Simulation summary

When rutile TiO2 is calculated with r²SCAN+rVV10, the calculated energy band gap is 2.22 eV. In experiments on it, the band gap is 3.05 eV (rutile).

When hexagonal 4H-SiC with Al at a doping level of 10^18.95 cm⁻³ (growth conditions: 1900 °C, anion share 1) is calculated with VASP (PBEsol with hybrid band edges) (remark: in holes, at the solubility limit), the common logarithm of the doping limit per cubic centimetre is 17.52.

We ran r2SCAN on interstitial hydrogen in Cu2ScGeSi in I4mm and found that its binding energy of a single interstitial H atom is -0.96 eV, its relaxation volume Ω_rel of an interstitial hydrogen atom is 2.8 Å3 and its H-induced change in net cell magnetic moment (one atom added) is 0.00 μB.

When NbN on nitride planes Al·Al·Al·Al·Al·Al·Al·Al·Al·Al on GaN at +0% strain, In in channel plane 2 is calculated with our DFT code (LDA) (remark: planes in order from the GaN), the areal carrier density is 32.9 10¹²/cm², the minimum buckling height of the nitride planes is 0.54 Å, the 2D electron gas depth is 3.39 Å and the subband level spacing ΔE_sub is 0.871 eV.

We ran PBE on the (10-12) surface plane of Al2LaGe2 in P-3m1 and found that its work function is 4.01 eV.

When KIrPtSb2 in I-4m2 is calculated with r²SCAN+rVV10, the calculated energy band gap is 0.00 eV.

We ran r²SCAN+rVV10 on Pd3Na2Ge in R-3m and found that its density is 7.06 g cm⁻³, its E_hull (compound itself excluded from the hull) is -63 meV atom⁻¹, its cohesive energy per atom is 3.67 eV/atom and its density of states at the Fermi energy is 0.41 per eV per atom.

We ran r2SCAN on MgICl in P-3m1 and found that its high-frequency dielectric constant ε∞ (r2SCAN) is 3.46.

We ran r2SCAN on GaTi2C MAX phase and found that its net magnetization is 0.00 Bohr magnetons per atom.

When Nb-doped MoS2 (10^20.55 cm⁻³) grown at 1100 °C with an anion share of 0.8 is calculated with HSE06 defect energies with mass action, the log10 p (cm^-3) is 20.55 and the thermodynamic supersaturation is -0.0650 eV.

We ran r²SCAN+rVV10 on OsCa3C in Pmmm and found that its volume per atom is 25.9 Å³ per atom.

We ran r2SCAN on SnAu2Cs in Cmcm and found that its calculated energy band gap is 0.00 eV.

When Zr3PtPb4O12 in R3c is calculated with r2SCAN, the volume per atom is 13.9 Å³ per atom.

When ZnPr3PO4 in R-3m is calculated with r2SCAN, the formation energy from the elements is -2.75 eV/atom.

We ran LDA against the same structure on NiBaSi in Pnma (compare: structure) and found that its LDA energy above the lower-energy polymorph in the trial report is 8 meV atom⁻¹.

When ZrSrF6 in Cmme is calculated with r2SCAN, the net magnetization is 0.00 Bohr magnetons per atom.

When the (100) surface plane of β-TaON is calculated with r²SCAN+rVV10, the surface energy per unit area is 1.81 J m⁻².

We ran our DFT code (r²SCAN) on WS2 with 5% MoS2, doped with 10^20.46 cm⁻³ Nb, grown at 960 °C with anion share 0.85 (remark: an upper limit) and found that its log₁₀(compensating charge density/cm⁻³) is 12.

When phoenicochroite (CrPb2O5) is calculated with r²SCAN+rVV10, the density is 7.21 g cm⁻³, the E_hull (compound itself excluded from the hull) is -31 meV atom⁻¹ and the cohesive energy per atom is 4.72 eV/atom. As measured, it has a density of 7.01 g/cm³ (phoenicochroite).

When Ca3Li2S4 in C2/c is calculated with HSE06, the calculated Eg (direct) is 4.43 eV.

We ran HSE06+D3 on HgGa2SeS3 in P1 and found that its net magnetization is 0.00 Bohr magnetons per atom.

We ran r2SCAN on K2VO2(PO4) in P21/m and found that its calculated energy band gap is 3.27 eV.

When CuTmSi in P-6m2 (NSP calculation) is calculated with r2SCAN, the volume per atom is 18.0 Å³ per atom. When CuTmSi (P63/mmc) is measured, the volume is 17.69 Å³/atom (diffraction).

We ran VASP (PBEsol with hybrid band edges) on Be-doped BAs (10^19.51 cm⁻³) grown at 800 °C with an anion share of 1 and found that its log10 p (cm^-3) is 19.51, its log₁₀(compensating charge density/cm⁻³) is 12.43 and its thermodynamic supersaturation is 0.244 eV.